First-principles data

Within r2SCAN meta-GGA, hexagonal Y-Ni-In compound YNiIn in P6̄2m, #189 (ε_biax = +2% in the (101̄0) plane) is found to have a cell volume per atom of 20 Å³/atom.
tellurite (TeO₂) (-1.6% uniaxial deformation along [001]) was studied in PET-OMat-S+D3(BJ) (machine-learned potential), where its cell volume per atom equals 15 Å³/atom. As measured, unstrained TeO2 (Pbca) has a volume of 15.36 Å³/atom (diffraction).